DFT results

Pd8TaIn7 in Fd-3m, far pair by SOGGA => mean density of states in a window of roughly ±0.4 eV centred on EF 0.512 states/eV per atom
MgZn2O3 in Pm by DFT-HSE06 => calculated max. energy gap near EF 3.122 eV, calculated E_LUMO − E_HOMO 3.122 eV [observed: MgZn2O3 (alloy, P63mc): band gap = 3.99 eV (film, optical transmission)]
Co in Fm-3m, Hf substituting for Co, 3.7% Hf by r²SCAN+rVV10 => mean density of states in a window of roughly ±0.4 eV centred on EF 0.758 states/eV per atom, spin polarization ratio near the Fermi energy -65.38 %, net magnetic moment of the simulation cell (spin only) 45.75 μB, largest on-site spin moment 1.972 μB
SrAg3Ga2 in P6/mmm, neutral Sr interstitial, 36-atom cell by r²SCAN+D4 => mean density of states in a window of roughly ±0.4 eV centred on EF 0.411 states/eV per atom
PtPd5 (010) surface in C2/m, 4.1 Å film by PET-MAD-S 1.6 (machine-learned potential) => surface formation energy 1.8 J m-2
Rh4Pt (100) surface in I4/m, 9.0 Å film by r²SCAN+SOC (remark: doubtful: it includes the strain energy of another functional's geometry) => surface formation energy 2.6 J m-2
CsRb2OsO4 in I-4m2, Ru-on-Os substitution, 1 in 4 by DFT-PBEsol => substitution energy E_sub 0.8 eV
LiSbO3 in R-3c, (11-20) surface, 10.4 Å film by DFT-HSE06 => valence band maximum below the vacuum level 8.6 eV